Simulation summary

compound  symmetry  system  theory  remark  result  expt.
ScGaAs2O8  P-4  -  MACE-MPA-0 (machine-learned potential)  -  E<sub>form</sub> -2.00 eV per atom  -
trigonal copper zinc oxide CuZnO<sub>2</sub>  P3m1  -  PBEsol  -  min. optical phonon freq. at Γ (imag. as negative) 32.29 cm⁻¹  -
PdCo2RuGe2  P-6m2  at 5 GPa  PBEsol  -  density of states N(E) averaged over approximately E<sub>F</sub> ± 0.2 eV 1.189 states/eV per atom; near-E<sub>F</sub> spin polarization -43.57 %; maximum atom-resolved spin moment 0.888 Bohr magnetons  -
orthorhombic lead germanide Pb<sub>3</sub>Ge<sub>5</sub>  Pmm2  using the Sn<sub>3</sub>Ge<sub>5</sub> cell parameters  PBEsol  -  density of states N(E) averaged over approximately E<sub>F</sub> ± 0.2 eV 0.165 states/eV per atom  -
KCuO  F-43m  on the lattice of KNaO  HSE06  -  calculated smallest valence-to-conduction band gap at the same k-point 0.730 eV  -
Fe3Ni2Co3Ga2  P4mm  -  MACE-MPA-0 (machine-learned potential)  -  arithmetic mean of the Voigt and Reuss shear moduli 77.14 GPa; E<sub>Hill</sub> 201.9 GPa; elastic stiffness coefficient c<sub>11</sub> 225.9 GPa; elastic stiffness coefficient c<sub>12</sub> 151.1 GPa; elastic stiffness coefficient c<sub>13</sub> 150.8 GPa; elastic stiffness coefficient c<sub>33</sub> 226.9 GPa  -
rock-salt CrN  Fm-3m  -  PBE  not the ground state; doubtful  bulk modulus B 214 GPa  bulk modulus = 257 GPa (powder, 300 K, synchrotron X-ray diffraction in a large-volume press)
orthorhombic niobium molybdenum sulfide NbMo<sub>3</sub>S<sub>8</sub>  Pmm2  -  PBE+D3(BJ)  -  E<sub>form</sub> -1.05 eV per atom  -
cubic W-Ni compound W<sub>3</sub>Ni  Pm-3m  -  PBEsol  -  density of states N(E) averaged over approximately E<sub>F</sub> ± 0.2 eV 0.765 states/eV per atom  -
monoclinic ordered Hf<sub>0.25</sub>Zr<sub>0.5</sub>Ti<sub>0.25</sub>O<sub>2</sub>  Cm  under 12 GPa  GLLB-SC  -  average electron effective mass 1.26 m₀  -
hexagonal Cu<sub>2</sub>SbNi<sub>3</sub>O<sub>8</sub>  P6<sub>3</sub>mc  -  PBE+U  -  maximum atom-resolved spin moment 1.670 Bohr magnetons  -
rhombohedral TaHfCN  R3m  using the TaNbCN cell parameters  LDA  -  density of states N(E) averaged over approximately E<sub>F</sub> ± 0.2 eV 0.275 states/eV per atom; Fermi velocity averaged over the Fermi surface 8.238 10⁵ m/s  -
rhombohedral Ni-Pt compound NiPt  R-3m  -  PET-OMat-S (machine-learned potential)  -  cell volume per atom 13.5 Å³/atom  -
trigonal ordered GaTe<sub>0.5</sub>Se<sub>0.25</sub>S<sub>0.25</sub>  P3m1  -  PET-OMat-S+D3(BJ) (machine-learned potential)  without LO-TO splitting  highest Γ-point phonon frequency 297 cm⁻¹  -
tetragonal barium aluminum titanium oxide BaAl<sub>2</sub>TiO<sub>6</sub>  P4/mmm  -  r2SCAN  -  E<sub>form</sub> -2.87 eV per atom  -
orthorhombic Ni-Au-In compound Ni<sub>2</sub>AuIn<sub>3</sub>  Cmmm  -  PBEsol  -  E<sub>form</sub> -0.22 eV per atom  -